DFT results

According to SevenNet-l3i5 (machine-learned potential), Zn2SSe (space group P3m1, No. 156) has a ΔEf of -0.75 eV/atom.
At the HSE06 level, the (11-20) face of Al5P3N2 (space group R3m, No. 160) (d_slab = 3.6 Å) shows a calculated Eg^dir of 2.838 eV.
According to r2SCAN, the (10-10) face of wurtzite ZnSe (space group P63mc, No. 186) (d_slab = 7.0 Å) has a VBM depth below vacuum of 5.95 eV. In the lab, ZnSe (F-43m) shows an ionisation energy of 6.82 eV (vacuum-cleaved surface).
At the PBE+D3(BJ) level, a C_i^0 center in C5Si (space group P3m1, No. 156) (+0.75% biaxial strain in the (0001) plane (cubic {111}), 54-atom supercell, Si-rich conditions) (remark: doubtful: it includes the strain energy of another functional's geometry) shows a defect formation energy of 4.71 eV.
At the r2SCAN level, the (11-20) surface of Ga2Al3Sb5 (space group Cm) (6.5 Å film) shows an E_vac − E_CBM of 4.75 eV.
According to vdW-DF-cx, the (100) face of TaNi3 (space group Pmmn, No. 59) (d_slab = 4.2 Å) (remark: doubtful: it includes the strain energy of another functional's geometry) has a surface energy of 2.98 J m-2.
According to rev-vdW-DF2, WZr2MoSe8 (space group Pmm2, No. 25) has a V/N of 22.6 Å³ per atom.
At the PBEsol level, a (001) film of PbTe (about 10 Å thick, with Cd for the outermost Pb) shows an electron work function of 5.25 eV.
According to PBEsol, a neutral As vacancy (site 4 of 5) in Ga4AlAs5 (space group R3m) (40-atom cell) has a mean outward NN displacement Δr around the defect of -0.234 Å and a maximum host-atom displacement of 0.604 Å.
According to PBEsol, the (11-20) face of GaInO3 (space group R3c, No. 161) (d_slab = 5.3 Å) has a surface energy of 1.22 J m-2.
At the PBE level, a V_P^0 center in Ga3P2As (space group I-4m2, No. 119) (supercell of 30 atoms) (remark: doubtful: the moment doesn't fit the electron count, so bands are partly filled on this k-mesh) shows a total spin moment per cell of 0.699 μ_B and a highest spin magnetic moment among all atomic sites of 0.041 μ_B.
At the PBE level, a Ti_Hf^0 center in HfTiSi4 (space group Amm2, No. 38) (relative to the pure elements, supercell of 30 atoms) (remark: doubtful: it includes the strain energy of another functional's geometry) shows a defect formation energy of 0.02 eV.
At the PBE0 level, a P_S center (next to 1 Zn) in Y4MgZnS8 (space group F-43m, No. 216) (6.25% P doping) shows a total spin moment per cell of 1 μ_B and a highest spin magnetic moment among all atomic sites of 0.337 μ_B.
At the PW91 level, CoNiAl2 (space group P4/mmm, No. 123) shows a D(E) averaged from about 0.2 eV below to about 0.2 eV above EF of 0.476 states/eV per atom, a ⟨vF⟩ of 4.750 10⁵ m/s, a spin polarization P close to the Fermi level of 19.46 % and a highest spin magnetic moment among all atomic sites of 0.496 μ_B.
At the PBE level, the (010) surface of SnSi2CGe2 (space group Cm) (5.5 Å film) shows a surface energy of 0.81 J m-2.
According to PBE, hcp Ni has a D(E) averaged from about 0.2 eV below to about 0.2 eV above EF of 1.881 states/eV per atom, a ⟨vF⟩ of 2.257 10⁵ m/s, a spin polarization P close to the Fermi level of -82.58 % and a highest spin magnetic moment among all atomic sites of 0.668 μ_B. In experiments on Ni (Fm-3m), the ordered moment is 0.6 μB (for Ni, reduced to saturation at 0 K).